First-principles data

At the r²SCAN level, GaAl₂P₂As (Imm2) shows a calculated smallest direct gap of 1.907 eV. At the GGA-PBE level, PtPdSe₂S₂ (P2₁) (-1.5% uniaxial strain parallel to [100]) shows a calculated smallest direct gap of 0.804 eV. At the HSE06@PBE level, a two-dimensional structure of InS (uniaxial strain εyy = +1.5%, y in-plane and ⊥ shortest lattice vector) shows a calculated smallest direct gap of 2.386 eV. At the PBE+D3(BJ) level, GaN shows a calculated smallest direct gap of 1.847 eV. In the lab, it shows a band gap of 3.3 eV (0 K, direct). According to PBE0@PBE, Sn₂S₃Se (P3m1) (biaxial ε∥ = -0.5%, (0001) plane) has a calculated smallest direct gap of 2.473 eV. According to GW (G0W0@PBE), La2O3 (P6/mmm) (started as P-62m) has a calculated smallest direct gap of 2.985 eV. Experiment gives La2O3 (C-form, Ia-3) an optical gap of 5.6 eV (film, onset of strong absorption, UV absorption edge). According to SCAN, Pb2TiSnO6 (P4/mmm) has a calculated smallest direct gap of 2.251 eV. At the HSE06@PBE level, Ba₂InNbO₆ (P4/mmm) shows a calculated smallest direct gap of 3.428 eV. According to GGA-PBEsol, Sc₅BN₆ (P3m1) has a calculated smallest direct gap of 2.042 eV. At the MS2 level, cubic HfO2 (Fm-3m) shows a calculated smallest direct gap of 4.025 eV. In the lab, HfO2 (monoclinic, P21/c) shows a smallest direct gap of 5.61 eV (powder, 300 K, diffuse reflectance). At the GGA-PBE level, wurtzite SiC (biaxial ε∥ = -1.2%, (101̄0) plane) shows a calculated smallest direct gap of 3.909 eV. When unstrained SiC (cubic, F-43m) is measured, the smallest direct gap is 6.0 eV (300 K). At the PBE0@PBE level, a sheet of HfPtS2Se2 shows a calculated smallest direct gap of 2.549 eV.